Relaxed structures from a DFT study of Co on Zr's site in HfZrO4 (Cmmm)

They can include metastable forms and reference structures, such as a clean host or a free molecule. Learned potentials proposed many of the starting structures, and made any amorphous part.

A periodic cell (CoHf12O48Zr11, charge +3, net moment 4 μB), relaxed in DD-RSH-CAM:
72
Lattice="6.855 -6.8707 0 -6.855 -6.8707 0 0 0 -9.7154" pbc="T T T"
Hf -3.427 -10.278 -9.714
Hf 0.143 -6.872 -9.71
Hf 6.718 -6.872 -9.713
Hf -3.427 -3.466 -9.714
O -4.752 -6.873 -9.629
O -2.111 -6.872 -9.61
O -0.022 -12.427 -8.101
Zr 0.001 -10.307 -8.1
O 3.43 -9.021 -8.1
O -3.429 -8.772 -8.1
O 0.025 -8.187 -8.099
Co -3.427 -6.872 -8.099
Zr 3.431 -6.872 -8.099
O 0.026 -5.557 -8.099
O -3.43 -4.971 -8.1
O 3.429 -4.723 -8.1
Zr 0.001 -3.437 -8.1
O -0.023 -1.317 -8.1
O -4.735 -6.873 -6.59
O -2.098 -6.871 -6.567
Hf -3.427 -10.278 -6.485
O -1.334 -10.288 -6.484
O 1.337 -10.324 -6.484
Hf 0.142 -6.872 -6.486
O 2.14 -6.872 -6.479
O 4.723 -6.872 -6.479
Hf 6.72 -6.872 -6.49
Hf -3.427 -3.467 -6.486
O -1.335 -3.456 -6.484
O 1.336 -3.419 -6.484
O 0.025 -12.431 -4.88
Zr 0.002 -10.307 -4.864
O 3.429 -9.004 -4.868
O -3.427 -8.916 -4.897
O -0.016 -8.184 -4.876
O -0.015 -5.56 -4.876
O -3.427 -4.828 -4.897
O 3.429 -4.739 -4.869
Zr 0.002 -3.437 -4.864
O 0.024 -1.313 -4.879
Zr -3.423 -6.872 -4.766
Zr 3.429 -6.873 -4.839
O -1.335 -10.3 -3.242
O 1.337 -10.315 -3.241
Hf 3.429 -10.292 -3.242
O -4.74 -6.872 -3.242
O -2.112 -6.872 -3.241
Hf 0.028 -6.872 -3.241
O 2.102 -6.872 -3.242
O 4.757 -6.871 -3.243
Hf 6.831 -6.872 -3.243
Hf 3.429 -3.452 -3.242
O -1.335 -3.445 -3.243
O 1.337 -3.429 -3.241
Zr -3.43 -6.872 -1.719
O 0.02 -12.43 -1.608
Zr 0.001 -10.307 -1.619
O 3.429 -9.004 -1.616
O -3.425 -8.916 -1.587
O -0.02 -8.184 -1.605
Zr 3.43 -6.872 -1.645
O -0.02 -5.56 -1.604
O -3.426 -4.828 -1.587
O 3.428 -4.74 -1.616
Zr 0.001 -3.437 -1.62
O 0.019 -1.314 -1.608
O -1.335 -10.288 0
O 1.336 -10.325 0
O 2.138 -6.872 -0.004
O 4.72 -6.872 -0.006
O -1.335 -3.456 0
O 1.336 -3.418 0

A periodic cell (CoHf12O48Zr11, charge +2, net moment 3 μB), relaxed in DD-RSH-CAM with forces of up to 0.11 eV/Å left:
72
Lattice="6.855 -6.8707 0 -6.855 -6.8707 0 0 0 -9.7154" pbc="T T T"
O -1.346 -10.296 -9.708
O 1.355 -10.332 -9.705
Hf -6.81 -6.874 -9.688
O -2.09 -6.871 -9.688
O 4.768 -6.871 -9.701
O -1.345 -3.448 -9.708
O 1.354 -3.412 -9.705
O -4.678 -6.882 -9.561
O -0.006 -12.416 -8.074
Zr 0.006 -10.303 -8.103
O 3.414 -8.993 -8.102
O -3.413 -8.899 -8.097
O 0.02 -8.205 -8.108
Co -3.335 -6.885 -8.147
Zr 3.351 -6.87 -8.125
O 0.019 -5.54 -8.107
O -3.425 -4.831 -8.097
O 3.414 -4.745 -8.102
Zr 0.006 -3.442 -8.103
O -0.012 -1.33 -8.073
O -4.771 -6.877 -6.565
O -2.174 -6.876 -6.612
O -1.353 -10.295 -6.5
O 1.351 -10.328 -6.492
Hf -0.04 -6.873 -6.507
O 2.071 -6.871 -6.47
O 4.686 -6.87 -6.479
Hf 6.688 -6.872 -6.478
O -1.354 -3.45 -6.5
O 1.351 -3.415 -6.492
Hf 3.426 -10.187 -6.409
Hf 3.426 -3.555 -6.407
O 0.006 -12.417 -4.881
Zr -0.005 -10.304 -4.859
O -3.431 -8.964 -4.899
O -0.044 -8.196 -4.874
O -0.046 -5.549 -4.875
O -3.431 -4.78 -4.9
Zr -0.006 -3.44 -4.859
O 0.005 -1.327 -4.881
O 3.422 -8.978 -4.824
Zr -3.284 -6.871 -4.799
Zr 3.383 -6.872 -4.828
O 3.422 -4.765 -4.825
O 1.328 -10.318 -3.252
O -4.706 -6.872 -3.257
O 4.777 -6.87 -3.259
O 1.328 -3.427 -3.252
O -1.331 -10.303 -3.243
Hf -3.431 -10.233 -3.243
Hf -6.802 -6.872 -3.243
O -2.086 -6.872 -3.2
Hf 0.027 -6.872 -3.235
O 2.105 -6.871 -3.225
Hf -3.431 -3.51 -3.243
O -1.331 -3.443 -3.244
O 3.439 -8.978 -1.667
O 3.438 -4.764 -1.666
O 0.048 -12.423 -1.606
Zr 0.004 -10.309 -1.629
O -3.437 -8.984 -1.602
O 0.009 -8.207 -1.626
Zr 3.495 -6.872 -1.632
O 0.008 -5.537 -1.626
O -3.439 -4.759 -1.6
Zr 0.004 -3.436 -1.629
O 0.044 -1.322 -1.608
Zr -3.442 -6.871 -1.521
Hf 3.433 -10.195 -0.085
Hf 3.432 -3.547 -0.087
Hf -0.024 -6.872 -0.011
O 2.113 -6.87 -0.036

A periodic cell (CoHf12O48Zr11, net moment 1 μB), relaxed in DD-RSH-CAM with forces of up to 0.10 eV/Å left:
72
Lattice="6.855 -6.8707 0 -6.855 -6.8707 0 0 0 -9.7154" pbc="T T T"
Hf -6.833 -6.872 -9.699
Hf -0.02 -6.872 -9.699
O 2.093 -6.872 -9.712
O 4.765 -6.872 -9.712
Hf -3.426 -3.493 -9.713
O -4.711 -6.873 -9.63
O -2.14 -6.873 -9.631
O -0.02 -12.411 -8.1
Zr 0.002 -10.307 -8.099
O 3.429 -9.026 -8.1
O -3.426 -8.872 -8.1
O 0.024 -8.203 -8.1
Co -3.426 -6.873 -8.1
Zr 3.429 -6.872 -8.099
O 0.024 -5.541 -8.1
O -3.426 -4.87 -8.1
O 3.429 -4.716 -8.1
Zr 0.001 -3.437 -8.099
O -0.021 -1.333 -8.1
O -4.711 -6.873 -6.569
O -2.141 -6.873 -6.569
Hf -3.426 -10.253 -6.484
O -1.327 -10.292 -6.48
O 1.33 -10.323 -6.48
Hf -6.833 -6.872 -6.5
Hf -0.019 -6.872 -6.499
O 2.092 -6.872 -6.487
O 4.766 -6.872 -6.487
Hf -3.426 -3.492 -6.486
O -1.327 -3.452 -6.48
O 1.33 -3.421 -6.48
O 0.03 -12.421 -4.872
Zr 0.002 -10.307 -4.864
O 3.429 -8.991 -4.878
O -0.026 -8.194 -4.871
Zr -3.426 -6.872 -4.896
Zr 3.429 -6.873 -4.871
O -0.027 -5.55 -4.871
O 3.429 -4.753 -4.878
Zr 0.002 -3.437 -4.863
O 0.03 -1.323 -4.872
O -3.426 -8.97 -4.848
O -3.426 -4.774 -4.848
O -1.326 -10.328 -3.242
O 1.33 -10.288 -3.242
Hf 3.429 -10.287 -3.242
Hf -6.834 -6.872 -3.242
O -4.747 -6.872 -3.242
O -2.105 -6.872 -3.242
Hf -0.017 -6.872 -3.242
O 2.097 -6.872 -3.242
O 4.761 -6.872 -3.242
O 1.33 -3.457 -3.242
Hf 3.429 -3.457 -3.242
O -1.326 -3.417 -3.242
O 0.03 -12.421 -1.613
Zr 0.002 -10.307 -1.621
O -3.426 -8.97 -1.636
O 3.429 -8.991 -1.606
O -0.026 -8.194 -1.613
Zr -3.425 -6.872 -1.588
Zr 3.429 -6.873 -1.614
O -0.027 -5.55 -1.613
O -3.426 -4.774 -1.636
O 3.429 -4.752 -1.605
Zr 0.001 -3.436 -1.621
O 0.029 -1.323 -1.613
Hf -3.426 -10.253 0.001
O -1.326 -10.292 -0.004
O 1.33 -10.323 -0.004
O -1.327 -3.452 -0.004
O 1.33 -3.421 -0.004

A periodic cell (CoHf12O48Zr11, net moment 5 μB), relaxed in DD-RSH-CAM with forces of up to 0.17 eV/Å left:
72
Lattice="6.855 -6.8707 0 -6.855 -6.8707 0 0 0 -9.7154" pbc="T T T"
O -1.35 -10.281 -9.701
Hf -6.804 -6.86 -9.709
O -4.732 -6.853 -9.658
Hf -0.047 -6.861 -9.705
Hf -3.426 -3.489 -9.709
O 1.353 -3.41 -9.701
O -2.129 -6.855 -9.645
O -0.015 -12.399 -8.1
Zr 0.02 -10.303 -8.1
O 3.429 -9.002 -8.1
O -3.426 -8.868 -8.1
O 0.009 -8.197 -8.099
Zr 3.429 -6.906 -8.1
Co -3.426 -6.757 -8.1
O 0.018 -5.528 -8.099
O -3.426 -4.769 -8.1
O 3.429 -4.743 -8.1
Zr -0.017 -3.432 -8.1
O -0.006 -1.326 -8.1
O -4.723 -6.855 -6.554
O -1.35 -10.281 -6.498
O 1.325 -10.305 -6.475
Hf -6.804 -6.861 -6.494
O -2.12 -6.853 -6.541
Hf -0.047 -6.86 -6.491
O 2.098 -6.866 -6.48
O 4.762 -6.867 -6.48
Hf -3.425 -3.489 -6.49
O -1.321 -3.434 -6.475
O 1.353 -3.41 -6.499
Hf 3.429 -3.546 -6.403
O 0.012 -12.402 -4.867
Zr 0.005 -10.293 -4.861
O -3.426 -9.001 -4.875
O 3.429 -9.008 -4.861
O -0.021 -8.191 -4.866
Zr -3.422 -6.879 -4.92
Zr 3.429 -6.934 -4.865
O -0.006 -5.531 -4.863
O -3.427 -4.78 -4.857
Zr 0 -3.423 -4.861
O 0.028 -1.319 -4.87
O 3.429 -4.782 -4.837
Hf -3.426 -10.27 -3.242
O -1.331 -10.304 -3.243
O 1.324 -10.297 -3.242
Hf -6.832 -6.862 -3.243
O -4.748 -6.885 -3.243
O -2.104 -6.885 -3.241
Hf -0.019 -6.862 -3.241
O 2.097 -6.893 -3.242
O 4.761 -6.893 -3.242
Hf -3.426 -3.463 -3.242
O -1.32 -3.426 -3.242
O 1.334 -3.433 -3.241
O 0.009 -12.402 -1.621
Zr 0.004 -10.294 -1.623
O -3.425 -9.001 -1.609
O 3.429 -9.008 -1.623
O -0.024 -8.19 -1.614
Zr -3.43 -6.879 -1.564
Zr 3.429 -6.934 -1.619
O -0.009 -5.532 -1.617
O -3.425 -4.78 -1.627
O 3.429 -4.782 -1.647
Zr -0.002 -3.423 -1.623
O 0.025 -1.32 -1.617
Hf 3.429 -3.546 -0.081
O 1.324 -10.305 -0.009
O 2.096 -6.866 -0.004
O 4.76 -6.866 -0.004
O -1.322 -3.434 -0.009

A periodic cell (CoHf12O48Zr11, charge -2, net moment 3 μB), relaxed in DD-RSH-CAM with forces of up to 0.22 eV/Å left:
72
Lattice="6.855 -6.8707 0 -6.855 -6.8707 0 0 0 -9.7154" pbc="T T T"
Hf -3.426 -10.261 -9.697
Hf -3.426 -3.483 -9.697
O -0.01 -12.408 -8.1
Zr 0.002 -10.307 -8.099
O -3.426 -9.024 -8.099
O 3.429 -8.98 -8.1
O 0.013 -8.206 -8.1
Co -3.426 -6.872 -8.1
Zr 3.429 -6.872 -8.099
O 0.013 -5.538 -8.099
O 3.429 -4.764 -8.1
O -3.426 -4.72 -8.1
Zr 0.002 -3.436 -8.099
O -0.01 -1.336 -8.1
Hf -3.426 -10.261 -6.501
O -1.321 -10.302 -6.478
O 1.324 -10.313 -6.478
Hf -6.804 -6.872 -6.482
Hf -0.048 -6.872 -6.482
O 2.103 -6.872 -6.479
O 4.755 -6.872 -6.479
Hf -3.426 -3.483 -6.502
O -1.321 -3.443 -6.478
O 1.324 -3.431 -6.478
O -4.803 -6.872 -6.407
O -2.049 -6.872 -6.407
O -0.019 -12.406 -4.855
Zr 0.001 -10.308 -4.861
O -3.426 -8.992 -4.851
O 3.429 -8.978 -4.859
O 0.022 -8.209 -4.854
Zr -3.426 -6.872 -4.925
Zr 3.429 -6.872 -4.869
O 0.022 -5.535 -4.854
O -3.426 -4.753 -4.851
O 3.429 -4.766 -4.859
Zr 0.002 -3.437 -4.861
O -0.019 -1.338 -4.855
O -1.326 -10.302 -3.242
O 1.329 -10.313 -3.242
Hf 3.429 -10.288 -3.243
Hf -6.832 -6.872 -3.243
O -4.768 -6.872 -3.242
O -2.084 -6.872 -3.242
Hf -0.02 -6.872 -3.243
O 2.097 -6.872 -3.242
O 4.761 -6.872 -3.242
Hf 3.429 -3.456 -3.243
O -1.326 -3.442 -3.242
O 1.329 -3.431 -3.242
O -0.019 -12.407 -1.629
Zr 0.002 -10.307 -1.623
O -3.426 -8.992 -1.633
O 3.429 -8.979 -1.625
O 0.023 -8.208 -1.629
Zr -3.426 -6.872 -1.559
Zr 3.429 -6.872 -1.616
O 0.023 -5.536 -1.63
O -3.426 -4.752 -1.633
O 3.429 -4.765 -1.625
Zr 0.002 -3.437 -1.623
O -0.019 -1.337 -1.63
O -4.803 -6.872 -0.077
O -2.049 -6.872 -0.077
O -1.321 -10.302 -0.006
O 1.324 -10.313 -0.006
Hf -6.804 -6.872 -0.001
Hf -0.048 -6.872 -0.001
O 2.103 -6.872 -0.005
O 4.755 -6.872 -0.005
O -1.321 -3.442 -0.006
O 1.324 -3.431 -0.006

A periodic cell (CoHf12O48Zr11, charge -3, net moment 2 μB), relaxed in DD-RSH-CAM:
72
Lattice="6.855 -6.8707 0 -6.855 -6.8707 0 0 0 -9.7154" pbc="T T T"
Hf -3.425 -10.262 -9.689
Hf -3.425 -3.482 -9.689
O -0.025 -12.405 -8.1
Zr 0.002 -10.308 -8.1
O -3.426 -9.076 -8.1
O 3.429 -8.96 -8.1
O 0.028 -8.209 -8.1
Co -3.426 -6.872 -8.098
Zr 3.429 -6.872 -8.1
O 0.028 -5.535 -8.1
O 3.429 -4.785 -8.1
O -3.426 -4.668 -8.1
Zr 0.002 -3.437 -8.1
O -0.025 -1.339 -8.1
Hf -3.426 -10.262 -6.511
O -1.318 -10.301 -6.477
O 1.322 -10.314 -6.477
Hf -6.82 -6.872 -6.48
Hf -0.032 -6.872 -6.48
O 2.112 -6.872 -6.475
O 4.746 -6.872 -6.476
Hf -3.426 -3.482 -6.51
O -1.318 -3.443 -6.477
O 1.321 -3.43 -6.477
O -4.866 -6.872 -6.312
O -1.987 -6.872 -6.314
Zr 0 -10.308 -4.86
O -3.426 -9.002 -4.856
Zr -3.426 -6.872 -4.943
Zr 3.429 -6.872 -4.862
O -3.426 -4.742 -4.855
Zr 0 -3.437 -4.86
O -0.056 -12.399 -4.847
O 3.429 -8.975 -4.849
O 0.058 -8.216 -4.847
O 0.058 -5.529 -4.847
O 3.429 -4.769 -4.849
O -0.056 -1.345 -4.847
O -1.326 -10.285 -3.241
O 1.329 -10.33 -3.243
Hf 3.429 -10.297 -3.242
Hf -6.817 -6.872 -3.242
O -4.778 -6.872 -3.242
O -2.074 -6.872 -3.242
Hf -0.034 -6.872 -3.242
O 2.1 -6.872 -3.243
O 4.758 -6.872 -3.241
O -1.326 -3.459 -3.241
O 1.329 -3.414 -3.243
Hf 3.429 -3.447 -3.242
O -0.054 -12.399 -1.637
Zr 0.003 -10.307 -1.623
O -3.426 -9.002 -1.629
O 3.429 -8.975 -1.635
O 0.059 -8.216 -1.637
Zr 3.429 -6.872 -1.622
O 0.06 -5.528 -1.637
O 3.429 -4.769 -1.635
O -3.426 -4.742 -1.629
Zr 0.003 -3.437 -1.624
O -0.054 -1.345 -1.637
Zr -3.426 -6.872 -1.541
O -4.864 -6.872 -0.17
O -1.986 -6.872 -0.172
O -1.318 -10.301 -0.007
O 1.322 -10.314 -0.007
Hf -6.819 -6.872 -0.004
Hf -0.032 -6.872 -0.004
O 2.112 -6.872 -0.009
O 4.746 -6.872 -0.009
O -1.318 -3.443 -0.007
O 1.322 -3.43 -0.007

A periodic cell (CoHf12O48Zr11, charge -3, net moment 2 μB), relaxed in DD-RSH-CAM with forces of up to 0.12 eV/Å left:
72
Lattice="6.855 -6.8707 0 -6.855 -6.8707 0 0 0 -9.7154" pbc="T T T"
Hf -3.426 -10.261 -9.695
Hf -3.426 -3.483 -9.695
O -0.008 -12.415 -8.1
Zr 0.002 -10.307 -8.1
O -3.426 -9.016 -8.1
O 3.429 -8.977 -8.1
O 0.011 -8.2 -8.1
Co -3.426 -6.872 -8.1
Zr 3.429 -6.872 -8.1
O 0.011 -5.544 -8.1
O 3.429 -4.767 -8.1
O -3.426 -4.728 -8.1
Zr 0.002 -3.437 -8.1
O -0.008 -1.329 -8.1
Hf -3.426 -10.261 -6.505
O -1.327 -10.301 -6.479
O 1.331 -10.312 -6.477
Hf -6.809 -6.872 -6.484
Hf -0.043 -6.872 -6.483
O 2.108 -6.872 -6.48
O 4.75 -6.872 -6.479
Hf -3.426 -3.483 -6.504
O -1.327 -3.443 -6.479
O 1.331 -3.432 -6.477
O -4.795 -6.872 -6.411
O -2.057 -6.872 -6.407
O -0.019 -12.413 -4.855
Zr 0.002 -10.308 -4.862
O -3.427 -8.994 -4.853
O 3.429 -8.977 -4.861
O 0.024 -8.201 -4.855
Zr -3.428 -6.872 -4.924
Zr 3.428 -6.872 -4.865
O 0.024 -5.543 -4.855
O -3.427 -4.75 -4.853
O 3.429 -4.767 -4.861
Zr 0.002 -3.436 -4.862
O -0.019 -1.331 -4.855
O -1.332 -10.3 -3.243
O 1.335 -10.314 -3.241
Hf 3.429 -10.29 -3.242
Hf -6.829 -6.872 -3.243
O -4.765 -6.872 -3.24
O -2.087 -6.872 -3.244
Hf -0.023 -6.872 -3.241
O 2.104 -6.872 -3.242
O 4.754 -6.872 -3.242
Hf 3.429 -3.454 -3.242
O -1.332 -3.444 -3.243
O 1.335 -3.43 -3.241
O -0.021 -12.413 -1.629
Zr 0.002 -10.307 -1.622
O -3.425 -8.994 -1.631
O 3.429 -8.977 -1.623
O 0.022 -8.202 -1.629
Zr -3.424 -6.872 -1.56
Zr 3.43 -6.872 -1.618
O 0.022 -5.542 -1.629
O -3.425 -4.75 -1.631
O 3.429 -4.767 -1.623
Zr 0.002 -3.437 -1.622
O -0.021 -1.331 -1.629
O -4.795 -6.872 -0.077
O -2.057 -6.872 -0.073
O -1.328 -10.302 -0.007
O 1.331 -10.314 -0.005
Hf -6.809 -6.872 -0.001
Hf -0.043 -6.872 0
O 2.108 -6.872 -0.005
O 4.75 -6.872 -0.004
O -1.328 -3.442 -0.007
O 1.331 -3.43 -0.005

A periodic cell (CoHf12O48Zr11, charge +3, net moment 2 μB), relaxed in DD-RSH-CAM with forces of up to 0.24 eV/Å left:
72
Lattice="6.855 -6.8707 0 -6.855 -6.8707 0 0 0 -9.7154" pbc="T T T"
O -1.347 -10.297 -9.709
O 1.357 -10.325 -9.704
Hf -6.814 -6.874 -9.686
O 4.788 -6.871 -9.711
O -1.347 -3.447 -9.709
O 1.356 -3.419 -9.704
O -4.665 -6.88 -9.557
O -2.072 -6.874 -9.645
O -0.007 -12.419 -8.07
Zr 0.002 -10.308 -8.1
O 3.429 -8.985 -8.1
O -3.426 -8.896 -8.1
O 0.014 -8.197 -8.13
Co -3.426 -6.882 -8.1
Zr 3.429 -6.87 -8.1
O 0.01 -5.548 -8.129
O -3.426 -4.834 -8.1
O 3.429 -4.753 -8.1
Zr 0.001 -3.437 -8.1
O -0.011 -1.327 -8.069
O -4.78 -6.874 -6.554
O -2.187 -6.88 -6.643
O -1.353 -10.29 -6.495
O 1.35 -10.318 -6.49
Hf -0.038 -6.874 -6.514
O 2.07 -6.871 -6.488
O 4.684 -6.87 -6.454
Hf 6.689 -6.872 -6.468
O -1.354 -3.455 -6.495
O 1.35 -3.426 -6.491
Hf 3.425 -10.182 -6.405
Hf 3.426 -3.558 -6.404
O 0 -12.414 -4.881
Zr -0.002 -10.301 -4.854
O -3.428 -8.959 -4.903
O -0.059 -8.186 -4.87
O -0.061 -5.56 -4.871
O -3.427 -4.784 -4.904
Zr -0.003 -3.444 -4.854
O -0.001 -1.331 -4.881
O 3.414 -8.977 -4.813
Zr -3.245 -6.872 -4.844
Zr 3.333 -6.872 -4.832
O 3.414 -4.764 -4.814
Hf -6.852 -6.872 -3.26
O -4.727 -6.872 -3.303
O 4.765 -6.871 -3.276
O -1.332 -10.299 -3.239
O 1.336 -10.317 -3.245
Hf -3.426 -10.229 -3.242
O -2.124 -6.872 -3.181
Hf 0 -6.872 -3.224
O 2.093 -6.871 -3.208
Hf -3.426 -3.515 -3.242
O -1.333 -3.446 -3.239
O 1.335 -3.428 -3.245
O 3.444 -8.978 -1.671
Zr 3.525 -6.872 -1.652
O 3.444 -4.764 -1.67
O 0.064 -12.43 -1.613
Zr 0.006 -10.315 -1.63
O -3.424 -8.96 -1.581
O 0.004 -8.202 -1.603
Zr -3.607 -6.872 -1.64
O 0.003 -5.543 -1.603
O -3.425 -4.784 -1.58
Zr 0.005 -3.43 -1.63
O 0.062 -1.315 -1.614
Hf 3.433 -10.182 -0.079
Hf 3.433 -3.559 -0.08
Hf 0.169 -6.872 -0.016
O 2.174 -6.87 -0.03

A periodic cell (CoHf12O48Zr11, charge -1), relaxed in DD-RSH-CAM with forces of up to 0.17 eV/Å left:
72
Lattice="6.855 -6.8707 0 -6.855 -6.8707 0 0 0 -9.7154" pbc="T T T"
Hf -3.426 -10.225 -9.688
Hf -6.784 -6.872 -9.701
Hf -0.069 -6.871 -9.699
O 2.09 -6.872 -9.712
O 4.769 -6.873 -9.712
Hf -3.427 -3.518 -9.689
O -4.709 -6.873 -9.621
O -2.142 -6.874 -9.622
O -0.016 -12.408 -8.1
Zr 0.001 -10.307 -8.098
O 3.43 -9.023 -8.1
O -3.426 -8.879 -8.101
O 0.02 -8.206 -8.101
Co -3.428 -6.877 -8.1
Zr 3.43 -6.873 -8.099
O 0.018 -5.538 -8.102
O -3.425 -4.861 -8.101
O 3.43 -4.72 -8.1
Zr 0.002 -3.436 -8.099
O -0.017 -1.338 -8.1
O -4.708 -6.873 -6.581
O -2.143 -6.874 -6.579
O -1.324 -10.291 -6.478
O 1.327 -10.323 -6.479
Hf -3.427 -10.226 -6.509
Hf -6.783 -6.872 -6.499
Hf -0.066 -6.871 -6.498
O 2.089 -6.872 -6.487
O 4.77 -6.872 -6.487
Hf -3.426 -3.518 -6.508
O -1.324 -3.452 -6.48
O 1.326 -3.421 -6.479
O 0.03 -12.416 -4.868
Zr 0.002 -10.307 -4.864
O 3.429 -8.993 -4.879
O -0.025 -8.198 -4.867
Zr -3.424 -6.875 -4.93
Zr 3.43 -6.872 -4.879
O -0.027 -5.546 -4.868
O -3.427 -4.772 -4.85
O 3.43 -4.748 -4.881
Zr 0.002 -3.437 -4.864
O 0.029 -1.328 -4.868
O -3.427 -8.974 -4.848
O -1.325 -10.328 -3.242
O 1.329 -10.288 -3.242
Hf 3.43 -10.284 -3.243
Hf -6.824 -6.872 -3.242
O -4.755 -6.871 -3.241
O -2.097 -6.872 -3.242
Hf -0.026 -6.871 -3.241
O 2.097 -6.87 -3.242
O 4.762 -6.87 -3.243
O 1.328 -3.458 -3.242
Hf 3.429 -3.461 -3.241
O -1.325 -3.417 -3.242
O 0.03 -12.416 -1.615
Zr 0.002 -10.307 -1.62
O -3.426 -8.973 -1.635
O 3.427 -8.994 -1.606
O -0.025 -8.198 -1.616
Zr -3.427 -6.872 -1.557
Zr 3.429 -6.872 -1.605
O -0.027 -5.546 -1.614
O -3.426 -4.771 -1.634
O 3.429 -4.748 -1.603
Zr 0.001 -3.437 -1.619
O 0.03 -1.328 -1.616
O -1.324 -10.289 -0.005
O 1.327 -10.324 -0.005
O -1.325 -3.453 -0.004
O 1.327 -3.42 -0.005

A periodic cell (CoHf12O48Zr11, charge -1, net moment 4 μB), relaxed in DD-RSH-CAM with forces of up to 0.12 eV/Å left:
72
Lattice="6.855 -6.8707 0 -6.855 -6.8707 0 0 0 -9.7154" pbc="T T T"
Hf -3.426 -10.246 -9.702
Hf -6.801 -6.872 -9.709
O -4.748 -6.872 -9.69
O -2.104 -6.873 -9.691
Hf -0.051 -6.872 -9.709
Hf -3.426 -3.498 -9.701
O -0.014 -12.409 -8.1
Zr 0.002 -10.307 -8.1
O 3.429 -9.014 -8.1
O -3.426 -8.904 -8.1
O 0.017 -8.205 -8.1
Co -3.427 -6.876 -8.1
Zr 3.429 -6.873 -8.1
O 0.017 -5.539 -8.1
O -3.426 -4.839 -8.1
O 3.429 -4.729 -8.1
Zr 0.002 -3.436 -8.1
O -0.014 -1.335 -8.1
O -1.326 -10.291 -6.48
O 1.329 -10.323 -6.48
Hf -3.426 -10.247 -6.497
Hf -6.801 -6.872 -6.49
O -4.748 -6.872 -6.51
O -2.103 -6.872 -6.509
Hf -0.05 -6.872 -6.49
O 2.098 -6.872 -6.484
O 4.76 -6.872 -6.484
Hf -3.426 -3.499 -6.498
O -1.326 -3.452 -6.481
O 1.329 -3.421 -6.481
O 0.007 -12.413 -4.863
Zr 0.001 -10.307 -4.862
O 3.429 -8.992 -4.875
O -0.004 -8.202 -4.862
Zr -3.425 -6.873 -4.912
Zr 3.43 -6.873 -4.875
O -0.004 -5.542 -4.863
O -3.426 -4.766 -4.851
O 3.429 -4.752 -4.876
Zr 0.002 -3.437 -4.862
O 0.007 -1.331 -4.863
O -3.426 -8.978 -4.85
O -1.326 -10.318 -3.242
O 1.329 -10.297 -3.242
Hf 3.429 -10.288 -3.242
Hf -6.835 -6.872 -3.242
O -4.758 -6.872 -3.242
O -2.094 -6.872 -3.242
Hf -0.016 -6.871 -3.241
O 2.099 -6.872 -3.242
O 4.76 -6.872 -3.242
Hf 3.429 -3.456 -3.241
O -1.326 -3.426 -3.242
O 1.329 -3.447 -3.242
O 0.008 -12.413 -1.621
Zr 0.002 -10.307 -1.621
O -3.426 -8.978 -1.634
O 3.429 -8.992 -1.609
O -0.004 -8.202 -1.621
Zr -3.426 -6.872 -1.573
Zr 3.429 -6.872 -1.608
O -0.004 -5.542 -1.621
O -3.426 -4.766 -1.633
O 3.429 -4.752 -1.608
Zr 0.002 -3.437 -1.621
O 0.008 -1.331 -1.621
O -1.326 -10.291 -0.004
O 1.329 -10.323 -0.004
O 2.098 -6.872 0
O 4.76 -6.872 0
O -1.326 -3.453 -0.004
O 1.329 -3.42 -0.003

A periodic cell (CoHf12O48Zr11, charge -1, net moment 2 μB), relaxed in DD-RSH-CAM with forces of up to 0.14 eV/Å left:
72
Lattice="6.855 -6.8707 0 -6.855 -6.8707 0 0 0 -9.7154" pbc="T T T"
Hf -3.427 -10.259 -9.693
Hf -6.803 -6.872 -9.709
Hf -0.053 -6.872 -9.697
Hf -3.427 -3.486 -9.693
O -4.726 -6.87 -9.649
O -2.15 -6.875 -9.61
O -0.013 -12.41 -8.102
Zr 0.001 -10.308 -8.098
O -3.423 -8.994 -8.099
O 3.429 -8.984 -8.1
O 0.016 -8.205 -8.097
Co -3.426 -6.874 -8.1
Zr 3.429 -6.872 -8.099
O 0.014 -5.539 -8.097
O 3.429 -4.76 -8.1
O -3.428 -4.749 -8.1
Zr 0.002 -3.436 -8.099
O -0.012 -1.333 -8.102
O -4.702 -6.871 -6.589
Hf -3.424 -10.259 -6.505
O -1.321 -10.308 -6.475
O 1.326 -10.306 -6.478
Hf -6.799 -6.872 -6.501
O -2.126 -6.875 -6.55
Hf -0.049 -6.873 -6.489
O 2.09 -6.872 -6.481
O 4.775 -6.872 -6.482
Hf -3.425 -3.485 -6.505
O -1.321 -3.436 -6.476
O 1.326 -3.437 -6.478
O 0.04 -12.419 -4.872
Zr 0.004 -10.307 -4.864
O -3.43 -8.975 -4.857
O 3.43 -8.982 -4.861
O -0.022 -8.2 -4.863
Zr -3.415 -6.872 -4.922
Zr 3.431 -6.872 -4.872
O -0.022 -5.544 -4.864
O -3.43 -4.769 -4.858
O 3.43 -4.762 -4.861
Zr 0.004 -3.436 -4.864
O 0.039 -1.325 -4.872
O -1.325 -10.323 -3.245
O 1.328 -10.292 -3.24
Hf 3.429 -10.293 -3.243
Hf -6.826 -6.872 -3.245
O -4.752 -6.872 -3.241
O -2.1 -6.872 -3.243
Hf -0.025 -6.872 -3.241
O 2.092 -6.871 -3.24
O 4.767 -6.872 -3.244
O 1.328 -3.452 -3.24
Hf 3.429 -3.451 -3.242
O -1.325 -3.421 -3.244
O 0.025 -12.416 -1.621
Zr -0.001 -10.308 -1.621
O -3.421 -8.976 -1.627
O 3.428 -8.982 -1.623
O -0.036 -8.196 -1.612
Zr -3.437 -6.872 -1.562
Zr 3.428 -6.872 -1.613
O -0.036 -5.548 -1.612
O -3.421 -4.769 -1.627
O 3.429 -4.761 -1.623
Zr -0.001 -3.436 -1.621
O 0.025 -1.328 -1.621
O -1.322 -10.308 -0.006
O 1.323 -10.306 -0.008
O 2.084 -6.872 -0.002
O 4.767 -6.872 -0.003
O -1.323 -3.436 -0.006
O 1.324 -3.438 -0.008
